Computed values

HgCdS2 (Ibam) | r2SCAN+rVV10 | crystallographic density D_x 6.48 g/cm³ | formation energy ΔE_cp relative to the most competing phases 48 meV/atom | cohesion energy 2.52 eV atom⁻¹
Li3PtH3 (P4/mmm) | GGA-PBEsol | phonon contribution to the resistivity at T = 300 K along the best-conducting axis 7.05 μΩ cm | electrical resistivity anisotropy ratio (max/min) 24.63 | electron-phonon resistivity at 77 K in the Ziman approximation 1.28 μΩ cm | temperature coefficient of the phonon-limited resistivity at 300 K 0.487 % per K | Drude transport lifetime τ_tr at T = 300 K 37.2 fs | unscreened plasma energy ħω_p calculated with the PBEsol functional 3.56 eV
K3AuHgC16 (P-6m2) | r²SCAN | V/N 15.4 Å³/atom
CuCoO2 (C2/m) | r2SCAN+U | V/N 9.9 Å³/atom; vs experiment: CuCoO2 (R-3m): volume = 10.05 Å³/atom (diffraction)
SnAsBr (P-3m1), start: r²SCAN | GW (G0W0@r2SCAN) | calculated band gap 1.78 eV
Ti6PdSb (Pm-3) | PBEsol with the coupling to phonons | Sommerfeld coefficient 27.07 mJ/(mol K²)
TlScSe2 (R-3m) | r2SCAN, of the electrons alone, at long wavelengths | Δn 0.177 | refraction index 2.992
NaLaO2 (R-3m) | HSE | calculated band gap 5.55 eV